Simulation summary

| Crystal | Space group | Case | Functional | Remark | Result | lab value |
|---|---|---|---|---|---|---|
| EuIr2As2 | P3221 | - | PBE+U | - | formation energy from the elements -0.61 eV/atom | - |
| monoclinic GeN4Si2 | Pm, monoclinic | -2% biaxial strain in the (001) plane | GFN1-xTB (tight binding) | - | computed direct band gap 4.212 eV | - |
| 1T-Te2V | P-3m1, trigonal | - | vdW-DF-cx | - | magnetic moment per atom 0.24 μ_B/atom | - |
| rhombohedral B12BeC2 | R-3m, rhombohedral | - | rSCAN | - | electronic density of states near the Fermi level (within about 0.4 eV) 0.188 states/eV per atom | - |
| ScAl3O6 | R3 | +3.6% uniaxial strain along [0001] | HSE03 | - | computed direct band gap 7.114 eV | - |
| cubic indium titanium oxide (InTiO3) | Pm-3m, cubic | - | GGA-PBE | - | formation energy from the elements -2.07 eV/atom | - |
| rhombohedral AlAuBrN | R3m, rhombohedral | - | LDA | doubtful: it includes the strain energy of another functional's geometry | formation energy from the elements 0.12 eV/atom | - |
| lead oxide (PbO) | - | two-dimensional (2D) nanosheet | GGA-PBEsol | doubtful: two programs disagree under PBEsol | ionisation energy 4.88 eV | - |
| cubic Nb6InPb intermetallic | Pm-3, cubic | -1.5% biaxial strain in the (001) plane | PET-OMAD-S (machine-learned potential) | - | E_strain 6.071 meV atom⁻¹; ⟨σ_∥⟩ (tension positive) -3.603 GPa | - |
| CaPbSe2 | R-3m | - | LDA | - | hole effective mass m_h* harmonically averaged over directions 0.241 m_e; G_VRH 32.98 GPa; Hill-averaged Young's modulus 83.22 GPa; elastic stiffness constant C11 97.44 GPa; elastic stiffness constant C12 29.90 GPa | - |
| alpha-cristobalite-like CO2 | - | - | LDA | - | V/N 7.3 A^3/atom | CO2 (Pa-3): volume = 14.82 Å³/atom (150 K, diffraction) |
| trigonal AsMnMoP | P3m1, trigonal | - | MACE-MPA-0 (machine-learned potential) | not the ground state | compression modulus 159 GPa | - |